rhombohedral K4HgAs2 in #166 by PBE → volume 39 Å³/atom; vs measured: volume 37.93 Å³/atom (diffraction)
tetragonal Ba2ZrSnO6 in #123, under an applied pressure of 6 GPa by CHGNet 0.3.0 (machine-learned potential) → volume 14 Å³/atom